Computed values

1. Ru2In3Pb (Fmmm): r2SCAN+SOC volume 21.6 A^3/atom
2. Zr₂VMo₂Ir (Cmcm): PET-OMAD-S (machine-learned potential) modulus of rigidity (Hill average) 58.19 GPa, Young's modulus (Voigt–Reuss–Hill average) 157.9 GPa, largest normal-mode wavenumber at the simulation cell's Brillouin-zone center 318.8 cm-1, alloy formation enthalpy from the P63/mmc parent compounds Zr₂V₃Ir and Zr₂Mo₃Ir -25.90 meV/atom, Poisson's ratio ν_H in the Hill approximation 0.356, longitudinal wave velocity of the polycrystalline aggregate 5.069 km s⁻¹
3. D03 Fe₃Ga: GGA-PBEsol electronic density of states near the Fermi level (within about 0.4 eV) 0.995 states/eV per atom, spin polarization near the Fermi level -24.28 %, largest local spin magnetic moment μ_spin 2.410 μB; vs measured: ordered moment 1.7 μB (for Fe)
4. Mg5CdS6 (C2/m), (010) surface, 11.1 Å film: WC electron affinity χ 3.20 eV
5. ScCo₄Sn₂Ge₄ (I-42m), (001) facet, 8.3 Å film: PET-OMat-S (machine-learned potential) surface energy per unit area 1.18 J/m²
6. chalcopyrite MgSiP2 (I-42d), Sb substituting for Si, 1 in 16: HSE06 calculated max. energy gap near E_F 1.896 eV, calculated HOMO-LUMO gap 0.000 eV; vs measured: undoped MgSiP2 (chalcopyrite, I-42d): band gap 2.03 eV
7. Nb₆VPd (I4/mmm): r2SCAN+SOC electronic density of states near the Fermi level (within about 0.2 eV) 0.907 states/eV per atom
8. Mg₄Sc₄CoPd₁₅Ga₈ (Imm2): r²SCAN electronic density of states near the Fermi level (within about 0.4 eV) 0.434 states/eV per atom, spin polarization near the Fermi level -2.83 %, largest local spin magnetic moment μ_spin 1.684 μB
9. ZrTeS₄ (P2/m), atomically thin sheet, 3 layers: EV93 (remark: doubtful) hole conductivity effective mass (directional harmonic mean) 0.194 m₀
10. ZrPd₄Zn₅ (P4/mmm): r²SCAN lattice parameter a 3.082 Å, unit-cell parameter c 15.55 Å
11. SrAuSn₂ (Cmcm), (001) facet, 9.3 Å film: GGA-PBEsol electron work function 3.96 eV
12. Ca₂CdCuO₄ (Cmmm): PBEsol+DMFT largest screened d-shell local moment in the paramagnetic phase 0.108 μB, largest equal-time local magnetic moment of any d shell 0.670 μB, mass enhancement m*/m 1.222
13. Ag₂Zn₃Ga₂ (C2/m), (100) facet, 8.6 Å film: r2SCAN+SOC (remark: doubtful) electronic density of states near the Fermi level (within about 0.2 eV) 0.301 states/eV per atom
14. Ag6Al (C2/m), (001) surface, 6.3 Å film: HSE06 (remark: doubtful: it includes the strain energy of another functional's geometry) surface energy per unit area 0.97 J/m²
15. Ta₆Mo (R-3m), W substitutional on Ta (next to 3 Mo and 11 Ta), 1 in 24: HSE06 electronic density of states near the Fermi level (within about 0.4 eV) 0.881 states/eV per atom
16. Mg₂C₃ (C2/m), Cd substitutional on Mg, 1 in 24: HISS (remark: doubtful: the cell isn't fully relaxed) calculated max. energy gap near E_F 2.693 eV, calculated HOMO-LUMO gap 2.693 eV